Computed values

According to DFT (r2SCAN), Co8NiCu6 (P3m1, no. 156) has a bulk modulus K of 191 GPa.
At the r2SCAN+rVV10 level, beta-manganese sulfide shows a bulk modulus K of 62 GPa. When MnS (alabandite, Fm-3m) is measured, the bulk modulus is 81 GPa (XRD under pressure).
At the DFT (r2SCAN) level, Zr2RuSb2 (Pn-3m, no. 224) shows a bulk modulus K of 118 GPa.
According to DFT (r2SCAN), Zr4WMoC2N2 (Pmma, no. 51) has a bulk modulus K of 252 GPa.
According to DFT (r2SCAN), SnB6 (P-3m1, no. 164) has a bulk modulus K of 98 GPa.
At the r2SCAN+D4 level, TaTe2 (tantalum ditelluride) (Pnma, no. 62) shows a bulk modulus K of 42 GPa.
At the DFT (r2SCAN) level, Mg3MoO6 (R-3) shows a bulk modulus K of 146 GPa.
According to DFT (r2SCAN), Sc2CO (R-3m, no. 166) has a bulk modulus K of 174 GPa.
At the DFT (r2SCAN) level, Y2ZrN3 (P-3m1, no. 164) shows a bulk modulus K of 200 GPa.
According to DFT (r2SCAN), VNi3 (P21/m) has a bulk modulus K of 240 GPa.
At the DFT (r2SCAN) level, CdAl4B7 (P-3m1) shows a bulk modulus K of 128 GPa.
At the r2SCAN+D4 level, Bi4O7 (P-1, no. 2) shows a bulk modulus K of 87 GPa. Experimentally, it has a bulk modulus of 101 GPa (synchrotron powder XRD in a diamond anvil cell).
At the DFT (r2SCAN) level, Pd2B (Pnnm, no. 58) shows a bulk modulus K of 185 GPa.
According to DFT (r2SCAN), MnHf2N4 (Fd-3m, no. 227) has a bulk modulus K of 188 GPa.
According to DFT (r2SCAN), GdAg24InRh6F48 (P-1, no. 2) has a bulk modulus K of 62 GPa.
At the r2SCAN+rVV10 level, Pt3Sn4Se4 (P1, no. 1) shows a bulk modulus K of 74 GPa.
At the r2SCAN+U+rVV10 level, Co6O7 (C2/m) shows a bulk modulus K of 135 GPa.
At the r2SCAN+rVV10 level, Li6MgTe4 (P42/nmc) shows a bulk modulus K of 28 GPa.
According to r2SCAN+rVV10, Ba5Bi3O (I4/mcm) has a bulk modulus K of 29 GPa.
According to r2SCAN+rVV10, ZnCrO4 (zinc chromate) (Cmcm, no. 63) has a bulk modulus K of 84 GPa.
At the DFT (r2SCAN) level, WO3 (tungsten trioxide) (P-42_1m, no. 113) shows a bulk modulus K of 138 GPa. Experimentally, WO3 (P21/c) has a bulk modulus of 27 GPa.
According to DFT (r2SCAN), Zr30In5CBi18 (R-3m, no. 166) has a bulk modulus K of 100 GPa.
According to DFT (r2SCAN), Mo2Si (I4/mcm, no. 140) has a bulk modulus K of 260 GPa.
According to r2SCAN+U, Li2HfWO6 (R3, no. 146) has a bulk modulus K of 129 GPa.
According to r2SCAN+rVV10, LiRh4In5 (C2/m) has a bulk modulus K of 146 GPa.
According to r2SCAN+rVV10, Cu6TeS2 (Fd-3m, no. 227) has a bulk modulus K of 94 GPa.
At the r2SCAN+rVV10 level, CdSnAs4 (Pnma, no. 62) shows a bulk modulus K of 31 GPa.
At the DFT-PBEsol level, Mg24Pt16Zn9 (R3m) shows a bulk modulus K of 100 GPa.
At the DFT (r2SCAN) level, Pt2CuIn (P4/mmm) shows a bulk modulus K of 190 GPa.
According to DFT (r2SCAN), Hf25Pd3Ge12 (P-31m, no. 162) has a bulk modulus K of 141 GPa.
According to DFT-PBEsol, Zr4O3 (R-3m) has a bulk modulus K of 149 GPa.
According to r2SCAN+rVV10, Co2Si3Te3 (R-3, no. 148) has a bulk modulus K of 105 GPa.